Formula	Symmetry	Method	Calculated E$_{gap}$ [eV]	observed
Nb2O5	C2	DFT (PBEsol)	2.3	Nb2O5 (phase not stated): band gap 3.4 eV (n-type)
Rb$_3$PdF$_5$	Pnma, orthorhombic	HSE06 hybrid DFT	3.9	-
ordered Cd$_{0.5}$Zn$_{0.5}$Cl$_2$	I$\bar{4}$, tetragonal	HSE06 hybrid DFT	5.0	-
MoTeSO$_8$	P3m1, trigonal	r²SCAN+D4	2.0	-
mercuric fluoride (HgF$_2$)	P4/nmm, tetragonal	HSE06 hybrid DFT	2.9	-
Ga$_4$SiP$_2$S	I$\bar{4}$, tetragonal	HSE06 hybrid DFT	1.7	-
TlSr$_2$NbO$_6$	P2$_1$/c, monoclinic	DD-r²SCANH with spin-orbit coupling	4.1	-
Fr$_3$BP$_2$	P2$_1$/c, monoclinic	HSE06 hybrid DFT	1.9	-
Ba(SeH)$_2$	P2$_1$2$_1$2$_1$, orthorhombic	HSE06 hybrid DFT	4.1	-
CrI3	P63/mcm	HSE06 hybrid DFT	1.8	CrI3 (phase not stated): band gap 1.2 eV (bulk, approximate)
barium tellurite (BaTeO$_3$)	R3m, rhombohedral	HSE06 hybrid DFT	2.2	BaTeO3 (P21/m): band gap 3.7 eV (powder, diffuse reflectance)
aluminum arsenate (AlAsO$_4$)	Cmmm, orthorhombic	HSE06 hybrid DFT	3.6	-
YbBi$_2$	Cmcm, orthorhombic	r²SCAN+rVV10	0.0	-
ordered HgMo$_2$Te$_{1.5}$Se$_{2.5}$	Pm, monoclinic	HSE06 with spin-orbit coupling	1.1	-
BaTeI	P21/c	evGW0	1.7	-
Na4MgCr3O12	Cc	r2SCAN meta-GGA	2.9	-